DFT results

CaLa₂HfZn₄ (space group #166), +1% uniaxial strain parallel to [0001]
functional: DFT-PBEsol
calculated band-gap energy: 0.00 eV

O3-NaCoO₂, +1% uniaxial strain parallel to [11̄00]
functional: TASK
remark: doubtful: the result may have an error that comes from the set-up or the analysis
calculated band-gap energy: 1.74 eV

InGaNAs (space group Pm), -1% uniaxial strain along [010]
functional: r2SCAN+rVV10
calculated band-gap energy: 0.00 eV

ordered Si₀.₅Ge₀.₅ (space group #119), +3% uniaxial strain parallel to [110]
functional: DFT-PBEsol
calculated band-gap energy: 0.19 eV
experiment: Si0.5Ge0.5 (alloy, amorphous): optical gap = 1.45 eV (film, hydrogenated a-Si,Ge:H, about 50 at.% Ge, glow discharge, Tauc plot)

NbHf₃O₈ (space group #10)
functional: DFT (r2SCAN)
calculated band-gap energy: 0.00 eV

Mg₆TeSO₁₂ (space group #148)
functional: DFT-PBEsol
calculated band-gap energy: 2.83 eV

PbTiO₃ (space group #38), -2% (001) biaxial strain
functional: PBE0
calculated band-gap energy: 4.02 eV

B3 ZnO, (111) in-plane biaxial strain of -1.5%, no out-of-plane cell relaxation
functional: DFT-PBE
remark: doubtful
calculated band-gap energy: 0.74 eV
experiment: unstrained ZnO (zinc blende, F-43m): band gap = 3.27 eV

beta-PtI2 (space group P21/c), +4.5% shear strain between [100] and [010]
functional: DFT (LDA)
calculated band-gap energy: 0.83 eV

ZrSe₂ (space group #164)
functional: hybrid DFT (HSE06)
remark: doubtful: the step to a band edge, which was taken from another method's bands, may not hold here
calculated band-gap energy: 0.62 eV
experiment: optical gap = 1.2 eV (nominal composition, actually Se-deficient, optical measurements)

Ge₂BiSb₃Te₈ (space group #8), at p = 4 GPa
functional: DFT-PBE
calculated band-gap energy: 0.00 eV

GaTe, two-dimensional (2D) nanosheet, biaxially strained in plane by -2%
functional: HSE06@PBE
calculated band-gap energy: 2.22 eV

chalcopyrite CuInSe₂ (space group #122), +0.8% uniaxial strain parallel to [110]
functional: hybrid DFT (HSE06)
calculated band-gap energy: 0.74 eV
experiment: unstrained CuInSe2 (chalcopyrite, I-42d): band gap = 1.01 eV (300 K)

GeSi₂N₄ (space group #160), +1.5% uniaxial strain parallel to [0001]
functional: GFN1-xTB (tight binding)
calculated band-gap energy: 2.65 eV

FeCoPtNi (space group #25), -1.6% uniaxial strain parallel to [010]
functional: DFT-PBEsol
calculated band-gap energy: 0.00 eV

TaVS₅ (space group #107), at p = 0.5 GPa
functional: DFT-PBE
calculated band-gap energy: 0.00 eV

Hg2Ga2SSe3, sheet
functional: DFT-PBEsol
calculated band-gap energy: 0.00 eV

Mg₂ZrSnO₆ (space group #123)
functional: SCAN
calculated band-gap energy: 1.21 eV

GeCo (space group #221), ferromagnetic order
functional: DFT (LDA)
calculated band-gap energy: 0.00 eV
experiment: GeCo (P213): band gap = 0 eV (metallic, no gap)

RbAu₄In₆ (space group #187)
functional: DFT (LDA)
calculated band-gap energy: 0.00 eV

ordered Ge₀.₄Si₀.₆ (space group #160), [112̄0]–[0001] shear strain: +2.4%
functional: GFN1-xTB (tight binding)
remark: doubtful: the gap is so narrow that the bands may be crossed or inverted
calculated band-gap energy: 0.10 eV

ordered Mg₀.₅Zn₀.₅O (space group #156), (0001) in-plane biaxial strain of +1.5%, no out-of-plane cell relaxation
functional: GW (G0W0 from PBE)
calculated band-gap energy: 3.59 eV
experiment: Mg0.5Zn0.5O (alloy): band gap = 4.5 eV (film, metastable solid solution)

MoPd₂NiGe₂ (space group #115)
functional: DFT (r2SCAN)
calculated band-gap energy: 0.00 eV

ordered MoS₁.₅Se₀.₅ (space group #164), ordering with P3̄m1 symmetry, 5% of pairs unlike
functional: r2SCAN+rVV10
calculated band-gap energy: 0.65 eV
experiment: MoS1.5Se0.5 (alloy, P63/mmc): optical gap = 1.79 eV (1 layer, photoluminescence)